Computed values

With r2SCAN, we obtain for Ba$_{2}$La$_{2}$ZnW$_{2}$O$_{12}$ in R-3 a pressure coefficient dω/dp of the highest optical phonon of 4.2 cm-1/GPa, a γ$_{i}$ of the highest-frequency mode of 0.57, a minimum of −∂ln ω$_{i}$/∂ln V over modes with ω$_{i}$ ≥ 50 cm-1 of -0.07 and a B$_{0}$ of 112 GPa.

Calculations on Nb4V2Si5 in Ibam with r2SCAN yield a pressure coefficient dω/dp of the highest optical phonon of 3.2 cm-1/GPa, a γ$_{i}$ of the highest-frequency mode of 1.41, a minimum of −∂ln ω$_{i}$/∂ln V over modes with ω$_{i}$ ≥ 50 cm-1 of 1.2 and a B$_{0}$ of 203 GPa.

Calculations on wurtzite-derived BeSiN$_{2}$ with r2SCAN yield a pressure coefficient dω/dp of the highest optical phonon of 3.5 cm-1/GPa, a γ$_{i}$ of the highest-frequency mode of 0.87, a minimum of −∂ln ω$_{i}$/∂ln V over modes with ω$_{i}$ ≥ 50 cm-1 of 0.03 and a B$_{0}$ of 236 GPa.

With r2SCAN+rVV10, we obtain for HfTe$_{3}$ in P2$_{1}$/m a pressure coefficient dω/dp of the highest optical phonon of 2.7 cm-1/GPa, a γ$_{i}$ of the highest-frequency mode of 0.50, a minimum of −∂ln ω$_{i}$/∂ln V over modes with ω$_{i}$ ≥ 50 cm-1 of 0.4 and a B$_{0}$ of 33 GPa. When it is measured, the bulk modulus is 45.3 GPa (295 K, high-pressure synchrotron powder diffraction).

With r2SCAN, we obtain for α-cristobalite SiO$_{2}$ a pressure coefficient dω/dp of the highest optical phonon of -15.0 cm-1/GPa, a γ$_{i}$ of the highest-frequency mode of -0.19, a minimum of −∂ln ω$_{i}$/∂ln V over modes with ω$_{i}$ ≥ 50 cm-1 of -0.24 and a B$_{0}$ of 15 GPa. As measured, it has a bulk modulus of 16.4 GPa (single crystal, Brillouin scattering).

Calculations on LuNi$_{2}$O$_{4}$ in Fd-3m with r2SCAN+U yield a pressure coefficient dω/dp of the highest optical phonon of 5.1 cm-1/GPa, a γ$_{i}$ of the highest-frequency mode of 1.28, a minimum of −∂ln ω$_{i}$/∂ln V over modes with ω$_{i}$ ≥ 50 cm-1 of -11.2 and a B$_{0}$ of 171 GPa.

With r2SCAN+U+rVV10, we obtain for CsWCl$_{6}$ in C2/c a pressure coefficient dω/dp of the highest optical phonon of 5.7 cm-1/GPa, a γ$_{i}$ of the highest-frequency mode of 0.23, a minimum of −∂ln ω$_{i}$/∂ln V over modes with ω$_{i}$ ≥ 50 cm-1 of 0.21 and a B$_{0}$ of 15 GPa.

With r2SCAN, we obtain for Ta$_{5}$S$_{8}$ in P6$_{3}$/mmc a pressure coefficient dω/dp of the highest optical phonon of 6.0 cm-1/GPa, a γ$_{i}$ of the highest-frequency mode of 1.48 and a B$_{0}$ of 101 GPa.

With r2SCAN+rVV10, we obtain for ordered In$_{0.5}$Ga$_{0.5}$As in I-42d a pressure coefficient dω/dp of the highest optical phonon of 6.2 cm-1/GPa, a γ$_{i}$ of the highest-frequency mode of 1.59, a minimum of −∂ln ω$_{i}$/∂ln V over modes with ω$_{i}$ ≥ 50 cm-1 of -1.6 and a B$_{0}$ of 67 GPa.

With r2SCAN+rVV10, we obtain for Co(C10H8N2)(C2O4) in C2 a pressure coefficient dω/dp of the highest optical phonon of 6.1 cm-1/GPa, a γ$_{i}$ of the highest-frequency mode of 0.04, a minimum of −∂ln ω$_{i}$/∂ln V over modes with ω$_{i}$ ≥ 50 cm-1 of -0.5 and a B$_{0}$ of 20 GPa.

With r2SCAN, we obtain for Na6CoS4 in P63mc a pressure coefficient dω/dp of the highest optical phonon of 8.7 cm-1/GPa, a γ$_{i}$ of the highest-frequency mode of 0.98, a minimum of −∂ln ω$_{i}$/∂ln V over modes with ω$_{i}$ ≥ 50 cm-1 of 0.2 and a B$_{0}$ of 35 GPa.

With r2SCAN, we obtain for MgSe$_{2}$O$_{5}$ in Pbcn a pressure coefficient dω/dp of the highest optical phonon of 2.9 cm-1/GPa, a γ$_{i}$ of the highest-frequency mode of 0.20, a minimum of −∂ln ω$_{i}$/∂ln V over modes with ω$_{i}$ ≥ 50 cm-1 of -0.8 and a B$_{0}$ of 63 GPa.